ilmenite magnesium metastannate; vdW-DF2; volume: 12.1 Å³/atom
SrNiAuCd (space group R3m); HSE; volume: 23.8 Å³/atom
β-divanadium pentoxide, -2.4% isotropic strain within the (001) plane; PET-OMAD-S+D3(BJ) (machine-learned potential); volume: 10.7 Å³/atom; vs experiment: unstrained V2O5 (Pmmn): volume = 12.91 Å³/atom (diffraction)
HfTiZnIn (space group P4mm); MS-B86bl; volume: 18.3 Å³/atom
ZrSnO4 (space group P212121); r²SCAN; volume: 11.1 Å³/atom
Al6P3AsSb2 (space group P3m1); DFT-LDA; volume: 23.0 Å³/atom
Pb5HgSe6 (space group C2/m); PET-MAD-S 1.6 (machine-learned potential); volume: 28.7 Å³/atom
RhGa2In (space group I-4m2); SCAN; volume: 16.2 Å³/atom
Zr2AgAuZn2 (space group P-6m2), under an applied pressure of 7.5 GPa; SOGGA; volume: 16.2 Å³/atom
Al2B3N5 (space group I-4m2), -2% isotropic strain within the (100) plane; HSE; volume: 7.2 Å³/atom
Si5C3 (space group Amm2), under an applied pressure of 16 GPa; MACE-MPA-0 (machine-learned potential); volume: 11.1 Å³/atom
NbW2S4Te2 (space group Cm), at 4.5 GPa; r2SCAN+rVV10; volume: 19.4 Å³/atom
Cd2SnPbGe2P2As2 (space group P1), -0.8% biaxial strain in the (100) plane; r²SCAN; volume: 24.3 Å³/atom
LaCdGa2Al (space group I-4m2); r²SCAN; volume: 21.4 Å³/atom
TaPd5 (space group Cmmm), +2.4% isotropic strain within the (010) plane; r²SCAN; volume: 15.4 Å³/atom
BaRh3B2 (space group P6/mmm), -2% isotropic strain within the (0001) plane; r2SCAN+SOC; volume: 13.7 Å³/atom
Na2BiOF5 (space group I4mm); PBE0; volume: 18.1 Å³/atom
wurtzite ZnTe (space group P63mc); vdW-DF3-opt1; volume: 28.2 Å³/atom; vs experiment: volume = 27.59 Å³/atom (diffraction)
KLiPdCl6 (space group P312), -1.6% biaxial strain in the (11-20) plane; GGA-PBEsol; volume: 25.7 Å³/atom
WMoIrPt (space group Pmmm); SevenNet-l3i5 (machine-learned potential); volume: 15.4 Å³/atom
Ca3AlN3 (space group P4/mmm), [001] axis strained uniaxially by +2%; HSE; volume: 16.5 Å³/atom
In2BSb3 (space group P3m1); GGA-PBEsol; volume: 28.8 Å³/atom
HgSnBiP (space group I212121); r²SCAN; volume: 31.1 Å³/atom
AuAgCu2 (space group P4/mmm); OFR2; volume: 14.2 Å³/atom
Li2YScSeS3 (space group Pm); GGA-PBEsol; volume: 19.1 Å³/atom
Ta5Ru (space group C2/m), [010] axis strained uniaxially by +3%; HSE; volume: 17.3 Å³/atom
Ca2MgNi2 (space group Immm); DFT-LDA; volume: 19.6 Å³/atom
Cu2CdGeSe3S (space group P1); r²SCAN; volume: 22.3 Å³/atom
Cs2ZnCl2F3 (space group Cmmm); r²SCAN; volume: 22.8 Å³/atom
Cu3BiSe4 (space group P-43m); DFT-LDA; volume: 22.1 Å³/atom
Y2Sc6O (space group Fm-3m); GGA-PBEsol; volume: 22.4 Å³/atom
SrMgNH (space group R3m); GGA-PBEsol; volume: 14.9 Å³/atom